Simulation summary

1. Gd3ScO6 (No. 148): r²SCAN magnetic moment per atom 0.00 μB/atom
2. Cu2CdSiSe3S (No. 8): HSE06 average volume per atom 21.9 Å³/atom
3. Mg2ZnS3 (No. 9): an independent-particle absorption spectrum (r²SCAN, shifted to HSE06's gap) theoretical absorption onset relative to the band gap 0.03 eV, Δn at 589 nm 0.006, optical constant n at 589 nm 2.13
4. ZrNb5C4 (C2/m): r²SCAN theoretical Eg 0.00 eV
5. hexagonal Li2O2 (No. 194): PBE0 (remark: without LO-TO splitting) highest Γ-point phonon frequency 909 cm⁻¹ [measured: highest zone-centre phonon = 788 cm⁻¹ (powder, Raman)]
6. Sc5Re2C7(0 1 0) surface (No. 65): r²SCAN γ_surf 2.17 J/m2
7. Li2(OH)I (Pnma): r²SCAN+rVV10 calculated density 2.81 g/cm3, decomposition energy (negative if stable) -3 meV/atom, crystal binding energy relative to isolated atoms 3.53 eV per atom
8. SiTe (No. 36): Boltzmann equation in r²SCAN+rVV10 ratio of coherence conductivity κc to total lattice thermal conductivity κL at 300 K (BTE with the r2SCAN functional) 0.00 %, κL,max/κL,min (r2SCAN+vdW, 300 K) 8.8, worst-direction phonon thermal conductivity kph at 300 K (Boltzmann transport, r2SCAN) 1.58 W/m-K, mean relative phonon linewidth at 300 K (dispersion-corrected r2SCAN) 0.8 %, lattice thermal conductivity (κxx + κyy + κzz)/3 at 300 K (r2SCAN, BTE) 9.54 W/m-K
9. Cd6GeO8 (Fm-3m): r²SCAN lattice thermal conductivity κa at 300 K from r2SCAN BTE calculations 5.01 W/m-K, κL along b at 300 K (r2SCAN, phonon BTE) 5.01 W/m-K, lattice contribution to the c-axis thermal conductivity at 300 K from Boltzmann transport theory at the r2SCAN level 5.01 W/m-K, Λ50 at 300 K (phonon BTE, r2SCAN) 57.2 nm, lattice contribution to the thermal conductivity at 300 K (directional average, single isotope per element, r2SCAN + BTE) 5.05 W/m-K, r2SCAN BTE 4ph share of heat-carrying phonon scattering at T = 300 K 8.4 %
10. AgHg2InTe4 (No. 121): self-consistent phonons (a learned potential corrected by r²SCAN+rVV10, on DFT's structure as the potential relaxed it when warm) mean atomic volume at 300 K by SCPH with an r²SCAN-corrected machine-learned force field 34.25 Å³/atom, lattice anharmonicity σ at 300 K calculated by SCPH with an r2SCAN+rVV10-corrected machine-learning force field 0.35
11. MgTeO4 (No. 13): r²SCAN+rVV10 shear modulus 88 GPa, Young's modulus 219 GPa
12. Ca3Au2Bi2 (No. 65): r²SCAN+rVV10 formation energy -0.86 eV per atom
13. Pd32Ga3Te9 (No. 146): r²SCAN calculated density 10.87 g/cm3, decomposition energy (negative if stable) 8 meV/atom, crystal binding energy relative to isolated atoms 3.99 eV per atom, DOS at the Fermi level 0.38 per eV per atom
14. Ni5Al2Ge (No. 139): r²SCAN calculated density 7.65 g/cm3, decomposition energy (negative if stable) 60 meV/atom, crystal binding energy relative to isolated atoms 4.68 eV per atom, DOS at the Fermi level 0.46 per eV per atom
15. In3AsSe3 (No. 160): r²SCAN+rVV10 magnetic moment per atom 0.00 μB/atom
16. SnSiSe3 (No. 12): a photodiode's simulation (drift-diffusion, with HSE06's gap and carriers and r²SCAN+rVV10's spectrum) η × f_3dB 0.00 GHz